Simulation summary

We ran a learned potential on InHgNb6 (space group Pm-3) and found that its height above the crystal of the lowest other structure that a search finds, as a learned potential alone relaxes both is -45 meV per atom.
When SrZn2Ga2 (space group I4/mmm) is calculated with DFT (r2SCAN), the net moment is 0.00 μB/atom.
When Bi2SbTeI (space group R3m) is calculated with rev-vdW-DF2, the volume is 36.5 Å³/atom.
When MoCs3N3 (space group C2/m) (temperature: 300) is calculated with Boltzmann equation in PET-MAD, on a structure that the potential relaxed and DFT didn't, the mean lattice thermal conductivity at 300 K by the Boltzmann equation in a learned potential is 0.57 W/(m K), the lattice thermal conductivity in its best direction at 300 K by the Boltzmann equation in a learned potential is 0.75 W/(m K), the lattice thermal conductivity in its worst direction at 300 K by the Boltzmann equation in a learned potential is 0.42 W/(m K), the ratio of the best direction's lattice thermal conductivity to the worst's at 300 K by the Boltzmann equation in a learned potential is 1.77, the mean lattice thermal conductivity with one isotope of each element at 300 K by the Boltzmann equation in a learned potential is 0.58 W/(m K) and the mean width of the phonons, as a share of their frequency, at 300 K by the Boltzmann equation in a learned potential is 6.6 %.
When BiPO4 (bismuth(III) phosphate) (space group I4_1/a) is calculated with G0W0 with spin-orbit coupling, the calculated band gap is 4.85 eV. Experimentally, BiPO4 (P21/c) has an optical gap of 3.8 eV (from a Tauc plot for an indirect gap, at an unstated temperature, by diffuse reflectance, on a powder).
When HgSiO2 (space group Fd-3m) is calculated with DFT (r2SCAN), the static permittivity is 10.5.
When LiTaSiO5 (space group Cc) is calculated with r²SCAN, at 0 K, by one route, the spontaneous polarisation is 24.7 μC/cm².
When BiTbCaTe (space group P4/mmm) (temperature: 300, doping: 20) is calculated with a constant relaxation time in PBEsol with spin-orbit coupling, the Seebeck coefficient with 10²⁰ electrons per cm³ at 300 K from the bands alone is -13 μV/K and the Seebeck coefficient with 10²⁰ holes per cm³ at 300 K from the bands alone is -1 μV/K.
We ran DFT (r2SCAN) on HfSb (space group P2_13) and found that its density is 11.29 g/cm³, its energy above competing phases is 12 meV/atom, its cohesive energy is 5.07 eV/atom and its states at Fermi level is 0.40 per eV per atom.
When InCdCu4 (space group F-43m) is calculated with DFT (r2SCAN), the energy of formation is -0.02 eV/atom.
We ran DFT (r2SCAN) on BePb2TeO6 (space group Fm-3m) and found that its volume is 11.7 Å³/atom.
We ran PBEsol, at 300 K with vibrations on skutterudite Os4LaSb12 and found that its volume at 300 K with vibrations by PBEsol is 23.90 Å³ per atom.
When Al9Re3Pa2 (space group Cmcm) is calculated with DFT (r2SCAN), the mean linear thermal expansion at 300 K in the full quasi-harmonic approximation by r2SCAN is 8.4 10⁻⁶/K and the share of the positive part of the expansion at 300 K that modes with a negative Grüneisen parameter cancel, by r2SCAN is 0.0 %.
When LaSbTe (space group I4/mmm) is calculated with r²SCAN+rVV10, the volume is 31.1 Å³/atom.
We ran DFT (r2SCAN) on ThTc2Si2 (space group I4/mmm) and found that its density is 9.04 g/cm³, its energy above competing phases is -1 meV/atom, its cohesive energy is 6.25 eV/atom and its states at Fermi level is 0.89 per eV per atom.
We ran DFT (PBE) on YMgInTe3 (space group R3m) and found that its energy of formation is -0.94 eV/atom.
We ran DFT (PBEsol) on Li2OsP2 (space group P4/mbm) and found that its energy of formation is -0.57 eV/atom.
We ran DFT (PBEsol) on TiGeO4 (space group P2/c) and found that its electronic permittivity is 6.10, its lowest optical vibration at Γ is 162 cm⁻¹, its highest vibration at Γ, with the longitudinal shift is 789 cm⁻¹ and its mean frequency of the polar vibrations is 265 cm⁻¹.
We ran r²SCAN+rVV10 on PdLa2As2 (space group P6_3/mmc) and found that its density is 7.06 g/cm³, its energy above competing phases is 3 meV/atom, its cohesive energy is 5.38 eV/atom and its states at Fermi level is 0.13 per eV per atom.
When BeAlB (space group F-43m) is calculated with DFT (r2SCAN), the energy of formation is -0.09 eV/atom.
We ran the Wannier-Mott model (on r²SCAN's masses and permittivity) on KNa2Sb (space group Fm-3m) and found that its binding energy of the exciton by the Wannier-Mott model is 0.029 eV and its radius of the exciton by the Wannier-Mott model is 37.2 Å.
We ran r²SCAN+D4 on WTeBr4 (space group I4) and found that its energy of formation is -0.41 eV/atom.
We ran r²SCAN+rVV10 on YGaGe (space group I41md) and found that its share of sunlight that a flat surface absorbs is 43 %, its plasmonic quality −ε1/ε2 at 555 nm is 0.10, its reflectance at 555 nm is 53 %, its transmittance of daylight through a film 10 nm thick is 25 %, its contrast of the reflectance between polarisations at 555 nm is 11 points and its ratio of the second-greatest to the greatest of the three principal plasma energies is 0.97.
We ran r²SCAN, for one domain at 0 K on CuSm3GeS7 (space group P6_3) and found that its size of the longitudinal piezoelectric coefficient d along c is 27.9 pC/N.